Computed values

Formula  Symmetry  Functional  Volume [Å³ per atom]  lab value
C<sub>12</sub>H<sub>18</sub>Br<sub>4</sub>  Cc  r2SCAN+rVV10  10.7  -
Mg<sub>2</sub>PuOsO<sub>8</sub>  Cmmm  DFT-r2SCAN  11.7  -
VMn<sub>5</sub>Ru<sub>6</sub>  Cmmm  DFT-r2SCAN  13.4  -
ScNiAs  Pnma  DFT-r2SCAN  15.2  -
Ba<sub>3</sub>Mg<sub>4</sub>In<sub>2</sub>  C2/m  DFT-r2SCAN  35.1  -
AgNi<sub>2</sub>S<sub>3</sub>  P-3m1  DFT-r2SCAN  16.3  -
HfZrSnC  P-6m2  DFT-r2SCAN  17.7  -
Y<sub>3</sub>Ni<sub>8</sub>Pt  R3m  DFT-r2SCAN  14.3  -
K<sub>3</sub>TlCo<sub>2</sub>F<sub>9</sub>  P-3m1  r2SCAN+U  15.5  -
Cs4RbCl5  I4/mmm  r2SCAN+rVV10  40.3  -
ScTi<sub>2</sub>Cu<sub>4</sub>  I4/mmm  DFT-r2SCAN  14.4  -
NiWO<sub>4</sub>  P2<sub>1</sub>/c  r2SCAN+U  10.9  NiWO4 (P2/c): volume 10.65 Å³/atom (diffraction)
Hf<sub>8</sub>Pd<sub>3</sub>Ag  P4/mmm  DFT-r2SCAN  19.6  -
Ba3Rh2Ga9  Immm  DFT-r2SCAN  22.6  -
Fe<sub>3</sub>Rh<sub>4</sub>Al  Pmmm  DFT-r2SCAN  13.3  -
K<sub>6</sub>InS<sub>4</sub>Cl  P6<sub>3</sub>mc  r2SCAN+rVV10  28.3  -